Calculated properties

Task: estimate the r2SCAN+rVV10 result for ε-Hf$_{3}$N$_{2}$ (-1% biaxial strain in the (0001) plane).
Answer: calculated band gap E$_{g}$ 0.00 eV

Task: estimate the HSE result for tetragonal Ba$_{2}$FeNbO$_{6}$ (space group P4/mmm) (-3% biaxial strain in the (110) plane) (remark: not the ground state).
Answer: calculated band gap E$_{g}$ 0.00 eV

Q: What does optB88-vdW give for TiSSe (space group P63mc) (remark: doubtful: so small a gap may close between the k-points)?
A: The calculated band gap E$_{g}$ is 0.04 eV.

Task: estimate the HSE result for orthorhombic InI (space group Cmcm).
Answer: calculated band gap E$_{g}$ 1.31 eV

Q: What does B3LYP give for trigonal ordered Ge$_{0.75}$Si$_{0.25}$ (space group P$\bar{3}$m1)?
A: The calculated band gap E$_{g}$ is 1.35 eV.

Q: What does HSE06@PBE give for trigonal CdZn$_{5}$S$_{6}$ (space group P3m1) (at 1.5 GPa)?
A: The calculated band gap E$_{g}$ is 2.70 eV.

Q: What does HSE06@PBE give for WMo3S8 (space group P-6m2) (-2.4% biaxial strain in the (0001) plane, other dimensions held)?
A: The calculated band gap E$_{g}$ is 1.41 eV.

Task: estimate the GGA-PBEsol result for tetragonal YSc$_{2}$InN$_{4}$ (space group I$\bar{4}$m2) (-3% uniaxial strain along [001]).
Answer: calculated band gap E$_{g}$ 0.54 eV

Task: estimate the optB88-vdW result for rhombohedral LiAsF$_{6}$ (space group R$\bar{3}$).
Answer: calculated band gap E$_{g}$ 4.43 eV

Q: What does LDA (VWN) give for D022 TaAl3 (space group I4/mmm)?
A: The calculated band gap E$_{g}$ is 0.00 eV.
Experimentally, it has a band gap of 0 eV (metallic, no gap).

Q: What does GFN1-xTB (tight binding) give for monoclinic MoSSe (space group Cm) (+1.5% biaxial strain in the (100) plane) (remark: doubtful: it relaxed to a cell whose proportions differ from the given one's by over 8%)?
A: The calculated band gap E$_{g}$ is 0.62 eV.
Experimentally, MoSSe (P3m1) has a band gap of 1.96 eV (film, 1 layer, 13 K, scanning tunnelling spectroscopy).

Q: What does HSE06@PBE give for cubic ordered Ba$_{0.5}$Sr$_{0.5}$ZrO$_{3}$ (space group Fm$\bar{3}$m) (-2.4% biaxial strain in the (001) plane)?
A: The calculated band gap E$_{g}$ is 5.17 eV.